Computed values

Crystal	Symmetry	Theory	Average volume per atom [Å³ per atom]	expt.
ZrHfBa2O6	P4/mmm, #123	MACE-MPA-0 (machine-learned potential)	15.1	-
ε-SnAg3	Pmmn, #59	r²SCAN	18.8	volume 18.49 Å³/atom (diffraction)
WAsBr	Pm, #6	rev-vdW-DF2	21.1	-
Zn4Te3S	P-43m, #215	GGA-PBE	27.0	-
Au3Cu	Pm-3m, #221	GGA-PBEsol	15.7	volume 15.58 Å³/atom (diffraction)
alpha-Ti	P6_3/mmc, #194	MACE-MPA-0 (machine-learned potential)	17.3	volume 17.66 Å³/atom (diffraction)
CdZnTe2	P-4m2, #115	GGA-PBE	32.7	-
alpha-GeSe	Pnma, #62	LDA	21.6	volume 22.57 Å³/atom (diffraction)
Ge4STe2Se	Pm, #6	r²SCAN+rVV10	25.6	-
ReTa	Cmmm, #65	LDA	15.6	-
zincblende GaAs	F-43m, #216	GGA-PBE	24.0	volume 22.59 Å³/atom (diffraction)
Na3SbSe3S	R3m, #160	PET-OMat-S (machine-learned potential)	26.5	-
BiCs3SbBr9	P3m1, #156	r²SCAN+D3(BJ)-ATM	38.0	-
ZnSiSb2	R3m, #160	PET-OMat-S (machine-learned potential)	28.7	-
GeBi2Te4	R-3m, #166	rev-vdW-DF2	32.5	volume 29.61 Å³/atom (diffraction)
Ga3InP2As2	Pm, #6	GFN1-xTB (tight binding)	23.6	-
2H-AlCuO2	P6_3/mmc, #194	GGA-PBEsol	9.9	volume 9.99 Å³/atom (diffraction)
ZnMgO2	R-3m, #166	MACE-MPA-0+D3(BJ) (machine-learned potential)	9.7	-
Sr3Ba	Fm-3m, #225	revPBE	54.5	-
PbSnK8I12	P2/m, #10	GGA-PBE	43.9	-
Ta5NbAs2P4	Cm	MACE-MPA-0 (machine-learned potential)	16.1	-
fcc Ag	-	PBE+D3(BJ)	16.9	volume 17.06 Å³/atom (diffraction)
Th3Si2	P4/mbm, #127	GGA-PBEsol	24.7	volume 25.50 Å³/atom (diffraction)
NiIrRuSi6	Imm2, #44	MACE-MPA-0 (machine-learned potential)	14.8	-